compound, space group, case, functional, remark, result, measured
ZnCr2ZrSe6, Pmc21, -, r2SCAN+rVV10, the magnetic order is undecided, largest atomic moment 2.90 μB; magnetisation 0.32 T; lead of parallel spins over the best other order 0.0 meV per magnetic atom, -
strontium niobium vanadium oxide SrNbVO6, #5, -, r2SCAN, -, volume 13.8 Å³/atom, -
calcium magnesium molybdenum nitride CaMgMo2N4, #164, -, HSE06, -, theoretical least direct gap 1.94 eV, -
Hf2CdB3, P-3m1, -, r2SCAN, -, net moment 0.00 μB/atom, -
ruthenium oxide Ru3O4, #2, -, r2SCAN, -, energy of formation -0.93 eV/atom, -
cesium cadmium telluride Cs2Cd5Te6, #115, -, HSEsol, -, theoretical band gap 1.24 eV, -
Cu2AgAsO4, #2, -, r2SCAN+rVV10, -, energy of formation -0.78 eV/atom, -
cesium cerium chloride CsCeCl3, #62, -, r2SCAN+U, -, lead of the best altermagnetic order over the best other -39.8 meV per magnetic atom, -
Ru3B4, R-3m, -, the RPA on formation and cohesion (on r2SCAN's orbitals), -, formation energy by the RPA -0.28 eV per atom; cohesive energy by the RPA 6.30 eV per atom, -
zirconium iron silicide ZrFe4Si2, #58, (211) surface, r2SCAN, -, surface energy 2.14 J/m2, -
intermetallic Mn2Pt2Al, #139, (107) surface, r2SCAN, -, work function 4.29 eV, -
lanthanum rhodium germanide La2Rh3Ge, #166, -, PBEsol, -, bulk modulus 137 GPa, -
iron palladium zinc phosphide FePd2ZnP, #129, (102) surface, r2SCAN, -, work function 4.16 eV, -
intermetallic CaAlSn5, #123, -, r2SCAN, -, energy of formation -0.05 eV/atom, -
AlN, Fm-3m, -, r2SCAN, -, bulk modulus 276 GPa, "bulk modulus 295 GPa (powder, diamond anvil cell equation of state)"
zirconium titanium manganese germanide ZrTiMn2Ge2, #38, -, r2SCAN+DMFT at 600 K with a fixed double counting, -, "magnetic ions' share of the states at the poorer edge of the gap by DMFT, taken as 0 if there is no gap or a wide band sets it 0.00 %", -
bismuth tantalum chloride BiTaCl8, #15, (001) surface, r2SCAN+rVV10, -, surface energy 0.16 J/m2, -
lithium molybdenum nitride LiMoN2, #194, -, r2SCAN, the magnetic order is undecided, largest atomic moment 0.11 μB; magnetisation 0.08 T; size of the spin polarisation at Fermi level 30 %; lead of parallel spins over the best other order 0.0 meV per magnetic atom, -
Fe7CoRh6, R-3, (3-2-12) surface, r2SCAN, -, surface energy 2.14 J/m2, -
Ba3P2F4, P2/c, -, r2SCAN, -, bulk modulus 48 GPa, -
cobalt gallium tantalum sulfide Co2GaTaS6, #160, -, r2SCAN+rVV10, -, volume 16.8 Å³/atom, -
Cu2Sb-type manganese aluminum germanide, -, -, PBEsol, -, bulk modulus 136 GPa, -
intermetallic Ba3V4Ag3, #65, -, r2SCAN, -, theoretical band gap 0.00 eV, -
AlBeBO4, #62, -, r2SCAN, -, volume 7.3 Å³/atom, -